At the LAK level, RuCoIr2Si8 [P2/m] shows a computed bandgap energy of 0.00 eV.
At the HSE06@PBE level, BN [No. 187] (at a pressure of 8 GPa) shows a computed bandgap energy of 5.55 eV. In experiments on BN (P-6m2) at ambient pressure, the optical gap is 6.04 eV (deep-UV cryogenic micro-photoluminescence of the exciton).
According to mBJ, BaHfSi3O9 [P-6c2] (+1.6% biaxial strain in the (0001) plane, other dimensions held) has a computed bandgap energy of 7.02 eV.
At the HSE06@PBE level, CdSnO3 [No. 8] shows a computed bandgap energy of 1.44 eV. As measured, CdSnO3 (Pnma) has a band gap of 3.0 eV (powder).
At the GGA-PBEsol level, Ba2GaSbS6 [No. 225] shows a computed bandgap energy of 0.00 eV.
At the r²SCAN level, CoPtCu [No. 156] (biaxial ε∥ = +4.5%, (0001) plane) shows a computed bandgap energy of 0.00 eV.
At the PBE+D3(BJ) level, AlB3N4 [No. 187] shows a computed bandgap energy of 2.90 eV.
At the SCAN level, HfO2 [No. 137] (ε_biax = +2.25% in the (001) plane, all other strains zero) shows a computed bandgap energy of 4.81 eV. Measurements on HfO2 (phase not stated) find a band gap of 6.0 eV (gate dielectric).